Simulation summary

Experiment gives La2Se3 (cubic, I-43d) a formation enthalpy of -933 kJ/mol (298 K). DFT-PBEsol predicts that orthorhombic La2Se3 (Pnma, No. 62) has a formation energy from the elements of -2.04 eV per atom. PET-OMat-S (machine-learned potential) gives LaGaSe2 (Pmn21) a softest optical mode frequency at q = 0 (negative if unstable) of 51.70 cm-1. GFN1-xTB (tight binding) predicts that GeBi2Se4 (R-3m) has an elastic stiffness constant C44 of 23.23 GPa and a Poisson's ratio νH in the Hill approximation of 0.330. DFT (r2SCAN) predicts that trigonal In2GaAlSb4 (P3m1, No. 156) has a theoretical density of 5.253 g cm⁻³, an average nearest-neighbor distance ⟨dNN⟩ of 2.726 angstrom, an a-axis lattice constant of 4.477 angstrom, a unit cell dimension c of 14.81 angstrom and a Sb-site bond length averaged over the 4 nearest neighbours of 2.755 angstrom. When BaB2HfO6 (R3c) is measured, the volume is 13.00 Å³/atom (295 K, diffraction). PET-MAD-S 1.6 (machine-learned potential) predicts that BaB2HfO6 (R-3) has a volume of 13.0 A^3/atom. G0W0+BSE gives tetragonal Ga4CO4 (I-4, No. 82) a real part of the complex refractive index at 589 nm with excitonic effects of 2.025. vdW-DF-cx gives PtCoO2 (R-3m) (remark: doubtful: the average over energy may be far from the value at the Fermi level itself, and can even change the other way) a near-Fermi-level density of states (DOS, window half-width ≈ 0.2 eV) of 0.209 states/eV per atom. PET-OMat-S (machine-learned potential) gives tetragonal AgCuAl2 (I-4m2, No. 119) (remark: without LO-TO splitting) a highest Γ-point phonon frequency of 300 cm-1.